At the r2SCAN level, scheelite-type hafnium silicate shows a volume of 9.7 Å³ per atom. In experiments on HfSiO4 (I41/amd), the volume is 10.73 Å³/atom (diffraction).
According to PBEsol, WNbMo4 (P-3m1) (remark: without LO-TO splitting) has a highest zone-center phonon of 252 cm⁻¹.